Computed values

1. triclinic ordered Zr$_{0.75}$Ti$_{0.25}$O$_2$ in P$\bar{1}$: hybrid DFT (HSE06) cell volume per atom 11.3 A^3/atom
2. hexagonal Ba$_5$Zn$_5$In in P$\bar{6}$m2: DFT (r2SCAN) cell volume per atom 32.0 A^3/atom
3. orthorhombic ordered Zr$_{0.5}$Ti$_{0.5}$O$_2$ in P2$_1$2$_1$2: DFT (r2SCAN) cell volume per atom 11.4 A^3/atom
4. orthorhombic PtSiSb in Pbca: r²SCAN+rVV10 cell volume per atom 19.4 A^3/atom [lab value: volume = 18.99 Å³/atom (diffraction)]
5. orthorhombic CsHg$_2$ in Imma: r²SCAN+rVV10 cell volume per atom 35.9 A^3/atom
6. triclinic Ho$_4$Zr$_3$O$_{12}$ in P$\bar{1}$: DFT (r2SCAN) cell volume per atom 13.1 A^3/atom
7. cubic MoGe in P2$_1$3: DFT (r2SCAN) cell volume per atom 15.4 A^3/atom
8. trigonal ZrTeSe in P3m1: hybrid DFT (HSE06) cell volume per atom 30.6 A^3/atom
9. monoclinic RbRe$_3$As$_2$ in C2/m: DFT-PBEsol cell volume per atom 20.7 A^3/atom
10. tetragonal Li$_2$PbGeS$_4$ in I$\bar{4}$2m: hybrid DFT (HSE06) cell volume per atom 20.8 A^3/atom
11. triclinic Rb$_8$Li$_8$Mg$_7$TiO$_{16}$ in P1: DFT (r2SCAN) cell volume per atom 14.5 A^3/atom
12. hexagonal TmNb$_2$B$_6$ in P6/mmm: DFT (r2SCAN) cell volume per atom 9.8 A^3/atom
13. tetragonal Zn$_3$P$_2$S$_8$ in P$\bar{4}$n2: DFT (r2SCAN) cell volume per atom 21.4 A^3/atom [lab value: volume = 21.31 Å³/atom (diffraction)]
14. orthorhombic Li$_2$MgSiSe$_4$ in Pmn2$_1$: DFT (r2SCAN) cell volume per atom 23.6 A^3/atom
15. monoclinic Cs$_{24}$Pr$_7$TiO$_{24}$ in Cm: r²SCAN0 cell volume per atom 27.8 A^3/atom
16. monoclinic Ag$_2$CoO$_5$ in C2/c: DFT (r2SCAN) cell volume per atom 11.4 A^3/atom